Crystal & Space group & Case & Theory & Result & measured \\
\hline
Ti4AsSiN2 & P-6m2 & - & HSE12s+SOC & density of states within about 0.2 eV of the Fermi level 0.370 states/eV per atom & - \\
L12 YPd3 & - & - & LDA & density of states within about 0.2 eV of the Fermi level 0.563 states/eV per atom; mean Fermi velocity 4.165 10⁵ m/s & - \\
Ba2As & I4/mmm & -1.5% biaxial strain in the (100) plane & HSE06 & density of states within about 0.2 eV of the Fermi level 0.393 states/eV per atom; energy relative to the unstrained cell 4.294 meV/atom; mean in-plane stress, positive in tension -1.145 GPa & - \\
RhPt5 & Cmmm & -1.5% biaxial strain in the (010) plane & TPSS & density of states within about 0.2 eV of the Fermi level 1.819 states/eV per atom & - \\
Heusler HfPd2Sn & Fm-3m & - & HISS+SOC & density of states within about 0.2 eV of the Fermi level 0.279 states/eV per atom; mean Fermi velocity 6.681 10⁵ m/s & - \\
Ca4Cu3AuGa2 & Cm & - & HSE06 & density of states within about 0.2 eV of the Fermi level 0.352 states/eV per atom & - \\
Fe2Co3Ni & C2/m & - & PBEsol & density of states within about 0.2 eV of the Fermi level 0.891 states/eV per atom; spin polarisation near the Fermi level -58.98 %; shear modulus (Hill average) 93.01 GPa; Young's modulus (Hill average) 245.1 GPa; largest spin moment on one atom 2.590 μB; Poisson's ratio (Hill average) 0.318 & - \\
Nb2V3Al & R-3m & -2.4% biaxial strain in the (11-20) plane & PBEsol & density of states within about 0.2 eV of the Fermi level 1.016 states/eV per atom; energy relative to the unstrained cell 14.87 meV/atom; mean in-plane stress, positive in tension -7.017 GPa & - \\
SrPd2Ga3 & P6/mmm & - & r2SCAN+rVV10 & density of states within about 0.2 eV of the Fermi level 0.523 states/eV per atom & - \\
C3Si5 & R3m & - & SCAN & density of states within about 0.2 eV of the Fermi level 0.144 states/eV per atom & - \\
NiSiP & F-43m & - & r2SCAN-L & density of states within about 0.2 eV of the Fermi level 0.536 states/eV per atom; mean Fermi velocity 5.605 10⁵ m/s & - \\
ScNiC2 & Amm2 & on the lattice of LaNiC2 & revTPSS & density of states within about 0.2 eV of the Fermi level 0.406 states/eV per atom; mean Fermi velocity 3.108 10⁵ m/s & - \\
Sc6Sn2O & P-3m1 & - & r2SCAN+rVV10 & density of states within about 0.2 eV of the Fermi level 1.128 states/eV per atom & - \\
CuIn4P4Se & R3m & - & r2SCAN+SOC & density of states within about 0.2 eV of the Fermi level 0.326 states/eV per atom & - \\
YZnNiGe2 & I-4m2 & - & PBEsol & density of states within about 0.2 eV of the Fermi level 0.224 states/eV per atom; shear modulus (Hill average) 56.72 GPa; Young's modulus (Hill average) 145.9 GPa; elastic constant C11 185.5 GPa; elastic constant C12 64.54 GPa; elastic constant C13 81.46 GPa & - \\
YCu3Sb2 & P-3m1 & - & r2SCAN & density of states within about 0.2 eV of the Fermi level 0.094 states/eV per atom & - \\
Au5Pd & P4/mmm & - & SOGGA & density of states within about 0.2 eV of the Fermi level 0.335 states/eV per atom & - \\
L10 FePt & - & at 3 GPa & PBEsol & density of states within about 0.2 eV of the Fermi level 0.634 states/eV per atom; mean Fermi velocity 5.199 10⁵ m/s; spin polarisation near the Fermi level -32.23 %; largest spin moment on one atom 2.869 μB & FePt (P4/mmm): ordered moment = 2.8 μB (for Fe, by neutron diffraction, on a bulk sample) \\
TiTaAlC & P6_3mc & - & r2SCAN & density of states within about 0.2 eV of the Fermi level 0.340 states/eV per atom & - \\
BaAgGaSn2 & I-4m2 & - & HSE06 & density of states within about 0.2 eV of the Fermi level 0.259 states/eV per atom & - \\
rammelsbergite (NiAs2) & - & - & PBEsol & density of states within about 0.2 eV of the Fermi level 0.411 states/eV per atom; shear modulus (Hill average) 58.72 GPa; Young's modulus (Hill average) 153.1 GPa; Poisson's ratio (Hill average) 0.304; longitudinal speed of sound in a polycrystal 5.373 km/s; transverse speed of sound in a polycrystal 2.852 km/s & - \\
ZrAuZn2 & P4/mmm & - & optB88-vdW & density of states within about 0.2 eV of the Fermi level 0.805 states/eV per atom; mean Fermi velocity 4.371 10⁵ m/s & - \\
Nb2RuAg & P4/mmm & on the lattice of Nb2RuNi & HSE06 & density of states within about 0.2 eV of the Fermi level 0.622 states/eV per atom; mean Fermi velocity 5.950 10⁵ m/s & - \\
YTi2N3 & I4/mmm & - & LDA (VWN) & density of states within about 0.2 eV of the Fermi level 0.419 states/eV per atom & - \\
LaCuZnAl2 & I-4m2 & on the lattice of LaAuZnAl2 & r2SCAN+D4 & density of states within about 0.2 eV of the Fermi level 0.409 states/eV per atom & - \\
Pt2NiSi6 & P-3m1 & - & PBEsol & density of states within about 0.2 eV of the Fermi level 0.296 states/eV per atom & - \\
Heusler MnCo2Sn & - & +3% uniaxial strain along [110] & OFR2 & density of states within about 0.2 eV of the Fermi level 0.377 states/eV per atom; mean Fermi velocity 4.980 10⁵ m/s; spin polarisation near the Fermi level 63.32 %; largest spin moment on one atom 3.287 μB & unstrained MnCo2Sn (L2_1, Fm-3m): ordered moment = 3.6 μB (for Mn) \\
TaNbSi2C4 & P3m1 & -1.5% biaxial strain in the (10-10) plane & LDA & density of states within about 0.2 eV of the Fermi level 0.352 states/eV per atom; energy relative to the unstrained cell 7.423 meV/atom; mean in-plane stress, positive in tension -6.951 GPa & - \\
PtRh2 & Cmcm & - & HSE06 & density of states within about 0.2 eV of the Fermi level 1.587 states/eV per atom & - \\
TiW & Imma & on the lattice of TiV & SOGGA & density of states within about 0.2 eV of the Fermi level 1.103 states/eV per atom; mean Fermi velocity 4.014 10⁵ m/s & - \\
TaNbRh2Pt2Zn2 & C222 & - & r2SCAN & density of states within about 0.2 eV of the Fermi level 0.319 states/eV per atom & - \\
Mn2OSe & P3m1 & at 1 GPa & LDA & density of states within about 0.2 eV of the Fermi level 0.574 states/eV per atom; mean Fermi velocity 2.357 10⁵ m/s; spin polarisation near the Fermi level 33.44 %; largest spin moment on one atom 1.510 μB & - \\